Calculated properties

- LaNi₃Rh₂ [Cmmm]: r2SCAN meta-GGA formation energy -0.33 eV/atom
- LaNi₂In₂ [P4/nmm]: r2SCAN meta-GGA formation energy -0.37 eV/atom
- Tb₂Fe₅Co₁₂ [R-3m]: r2SCAN meta-GGA formation energy -0.09 eV/atom
- stannite Cu₂ZnSiS₄ [I-42m]: r2SCAN meta-GGA formation energy -0.68 eV/atom
- YIr₂O₆ [P-31m]: r2SCAN meta-GGA formation energy -1.66 eV/atom
- RbNTeO₃F₄ [P-1]: HSE06 hybrid DFT formation energy -1.59 eV/atom
- Na₁₀SrSn₁₂ [I-43m]: r2SCAN+rVV10 formation energy -0.33 eV/atom
- Cu2ZnSiTe2S2 [P1]: r2SCAN+rVV10 formation energy -0.40 eV/atom
- Ni₃Sn [Pmmn]: r2SCAN meta-GGA formation energy -0.12 eV/atom; vs lab value: Ni3Sn (LT, P63/mmc): formation enthalpy -93.8 kJ/mol (298 K)
- Zn₃Mo₂O₉ [P2₁/m]: r2SCAN meta-GGA formation energy -1.93 eV/atom
- ZnMoN₂ [P6₃/mmc]: r2SCAN meta-GGA formation energy -0.42 eV/atom
- C40 TaGe₂: r2SCAN meta-GGA formation energy -0.20 eV/atom
- Zr₂Co₂In [P4/mbm]: revTPSS formation energy -0.36 eV/atom
- La₂W₂O₉ [P-1]: HSE06 hybrid DFT formation energy -2.84 eV/atom; vs lab value: formation enthalpy -3707 kJ/mol
- Mn2In2O7 [Fd-3m]: r2SCAN+rVV10 formation energy -2.02 eV/atom
- Y₅Pt₂O₁₂ [C2/m]: r2SCAN meta-GGA formation energy -2.80 eV/atom
- Y₄MnS₇ [Cm]: r2SCAN meta-GGA formation energy -2.16 eV/atom
- SrIn₂As₂ [P6₃/mmc]: HSE06 hybrid DFT formation energy -0.73 eV/atom
- RbLa₃Te₄ [P6₃/mmc]: r2SCAN+rVV10 formation energy -1.78 eV/atom
- Ag₂ZnSiSe₄ [Pc]: r2SCAN meta-GGA formation energy -0.47 eV/atom
- BaZrO₃ [Imma]: r2SCAN+rVV10 formation energy -3.67 eV/atom; vs lab value: BaZrO3 (cubic perovskite, Pm-3m): formation enthalpy -1779 kJ/mol (powder, 298.15 K, bomb calorimetry)
- ZrNi₄As₂ [P4₂/mnm]: r2SCAN meta-GGA formation energy -0.57 eV/atom
- Ba₈Zr₃Sb₄O₂₄ [I4/mmm]: HSE06 hybrid DFT formation energy -2.67 eV/atom
- Zr₅Sb₃N [P6₃/mcm]: r2SCAN meta-GGA formation energy -1.05 eV/atom
- Y₃VO₆ [Cmc2₁]: r2SCAN meta-GGA formation energy -3.52 eV/atom
- RhAs₂ [P2₁/c]: r2SCAN meta-GGA formation energy -0.57 eV/atom
- Sr₂Zn₃Si [Fmmm]: r2SCAN+rVV10 formation energy -0.34 eV/atom
- VAl [P4/mmm]: r2SCAN meta-GGA formation energy -0.30 eV/atom
- Y₅Pd₂In₄ [Pbam]: r2SCAN meta-GGA formation energy -0.80 eV/atom
- NaCaSiO₃(OH) [P2₁]: r2SCANh formation energy -2.64 eV/atom
- AlSiP [R3m]: HSE06 hybrid DFT formation energy -0.43 eV/atom
- CuHg₂AlS₄ [I-4]: r2SCAN+rVV10 formation energy -0.59 eV/atom